Simulation summary

crystal; space group; experimental value; method; result
Ce15B8N25; R-3c; -; B3LYP; total magnetic moment per atom 0.19 μ_B/atom
Ti5Ge3; P63/mcm; -; r2SCAN; cohesion energy 5.12 eV per atom
PtPb; P63/mmc; a = 4.258, c = 5.467 Å (anti-NiAs type, 298 K); RPBE; "lattice parameter along the a axis 4.434 Å; c lattice constant 5.594 Å"
MnGa4; Im-3m; a = 5.596 Å (cubic PtHg4 type, 300 K, powder X-ray diffraction); optB86b-vdW; lattice parameter along the a axis 5.566 Å